Simulation summary

Compound & Space group & System & experiment & Method & Remark & Result \\
\hline
CsSbSe$_2$ & No. 14 & - & - & BLYP & - & lattice constant a 8.850 Å; b lattice parameter 10.618 Å; lattice parameter c 7.704 Å; unit-cell angle β 101.67 deg \\
monoclinic WO2 & P21/c & - & formation enthalpy = -589.9 kJ/mol (298 K) & optB86b-vdW & - & formation energy from the elements -2.09 eV per atom \\
MoPt2-type VPt$_2$ & - & - & volume = 14.39 Å³/atom (diffraction) & revPBE+D3 & - & atomic volume 14.0 A^3/atom \\
PtAs2 & Pa-3 & - & volume = 17.71 Å³/atom (diffraction) & PBEsol, at 300 K with vibrations, on the crystal relaxed again in that & - & atomic volume 18.0 A^3/atom \\
zero-dimensional perovskite Cs4PbBr6 & R-3c & - & volume = 42.74 Å³/atom (293 K, diffraction) & DFT-HSE06 & - & atomic volume 44.8 A^3/atom \\
orthorhombic iron diselenide & - & - & - & DFT-r2SCAN & - & magnetic moment per atom 0.00 Bohr magnetons per atom \\
Sr$_4$V$_2$O$_4$(Se$_2$O$_5$)(SeO$_3$)$_4$ & No. 43 & geometry: r2SCAN & band gap = 2.66 eV (powder, UV-vis diffuse reflectance) & DD-r2SCANH with spin-orbit coupling & - & computed E$_g$^dir 5.48 eV \\
neodymium tetraboride & No. 127 & - & formation enthalpy = -0.552 eV per atom (give or take 0.016, at 298 K) & revPBE+D3 & - & formation energy from the elements -0.61 eV per atom \\
aragonite calcium carbonate & - & - & a = 5.743, b = 4.962, c = 7.969 Å (diffraction, on the paper's own axes) & PBE+D3 & - & lattice constant a 5.726 Å; b lattice parameter 4.974 Å; lattice parameter c 7.950 Å \\
brucite Mg(OH)2 & P-3m1 & - & - & vdW-DF-cx & - & computed band gap 4.47 eV \\
η-carbide-type Ti$_4$Ni$_2$O & - & - & - & optB88-vdW & - & Ti spin moment 0.11 Bohr magnetons; Ni spin moment 0.08 Bohr magnetons \\
Pb2V2O5(SeO3)2 & P-1 & - & - & RPBE & it relaxed far from the starting structure & computed E$_g$^dir 2.47 eV \\